First-principles data

cubic ordered Sn0.5Ge2.5N4 in F-43m, +1.6% biaxial strain in the (001) plane
functional: r²SCAN
remark: without LO-TO splitting
highest zone-center phonon frequency: 891 cm-1

tetragonal K2TiWN4 in I-4
functional: r2SCAN-L
hole mass (harmonic mean over directions): 0.954 m_e

Na2PbCl4 in Cmmm
functional: r²SCAN
remark: doubtful
mean electron effective mass: 0.70 m_e

cubic CdCuSb in F-43m
functional: r²SCAN
electron-phonon coupling constant λ: 0.321
electrons' mean free path at 300 K: 11.81 nm

Cu3Au-type CrPt3, -0.75% biaxial strain in the (001) plane
functional: LAK
net magnetic moment: 0.83 μB/atom
measured: unstrained CrPt3 (Cu3Au type, Pm-3m): saturation moment per atom 0.545 μB (0 K, ordered state)

monoclinic MnNi2 in C2/m
functional: r2SCAN+rVV10
remark: not the ground state
volume: 11.4 Å³/atom

Mg2In2IBr3Cl2 in Fmmm
functional: MACE-MPA-0 (machine-learned potential)
elastic Debye temperature: 200.7 K

SnSiO4 in Cmmm, +1% uniaxial strain along [001]
functional: PET-OMat-S (machine-learned potential)
volume: 10.3 Å³/atom

brownmillerite-type Ca2Al2O5
functional: r²SCAN
static dielectric constant: 11.6

hexagonal Zr5NbC2N4 in P-6m2
functional: PBEsol
density of states within about 0.4 eV of the Fermi level: 0.251 states/eV per atom
shear modulus (Hill average): 155.4 GPa
Young's modulus (Hill average): 388.8 GPa
elastic constant C11: 490.2 GPa
elastic constant C12: 152.1 GPa
elastic constant C13: 124.8 GPa

trigonal Pd2CuSn2 in P-3m1, on the lattice of Pd2AgSn2
functional: LDA
density of states within about 0.2 eV of the Fermi level: 0.298 states/eV per atom

ReFe4 in I4/mmm
functional: rVV10
density of states within about 0.2 eV of the Fermi level: 0.774 states/eV per atom
spin polarisation near the Fermi level: 1.69 %
largest spin moment on one atom: 2.433 μB

Li2Zn2PSb in R3m
functional: PBEsol
remark: without LO-TO splitting
highest zone-center phonon frequency: 385 cm-1

tetragonal Y2MoO6 in I-42m, on the lattice of Lu2MoO6
functional: HSE06
mean distance to the nearest neighbour: 1.965 Å
mean distance from the Y site to its 6 nearest neighbours: 2.248 Å

wolframite NiWO4, +1.5% biaxial strain in the (100) plane
functional: HSE06
remark: not the ground state
calculated band gap: 3.63 eV
measured: unstrained NiWO4 (monoclinic wolframite, P2/c): band gap 3.0 eV (powder, 300 K, optical absorption)

orthorhombic ordered Ba0.75Sr0.25O in Cmmm
functional: r2SCAN+D3(BJ)
volume: 20.0 Å³/atom

LaCrO3 in R-3c
functional: PBE0
remark: not the ground state
largest spin moment on one atom: 2.557 μB
measured: LaCrO3 (Pnma): ordered moment 2.49 μB (powder, for Cr, neutron diffraction)

rhombohedral Ba3La2Y2O9 in R3
functional: MGGAC
mean electron effective mass: 0.64 m_e

triclinic AgAlGeSeS3 in P1
functional: HSE06
volume: 23.2 Å³/atom

CuPt-ordered Ga0.5Al0.5As in R3m, at 1.5 GPa
functional: r²SCAN
change in volume: -1.923 %

orthorhombic RbAgGaF5 in Pmmm
functional: LDA
mean electron effective mass: 0.58 m_e

orthorhombic MnCd3O4 in Pmmm
functional: LDA
remark: not the ground state
net magnetic moment: 0.61 μB/atom

Cu2Zn3O5 in R3m, on the lattice of Cd2Zn3O5
functional: r²SCAN
density of states within about 0.2 eV of the Fermi level: 0.616 states/eV per atom

titanite-type CaGe2O5 in C2/c, +2% biaxial strain in the (001) plane, other dimensions held
functional: PBEsol
remark: without LO-TO splitting
highest zone-center phonon frequency: 812 cm-1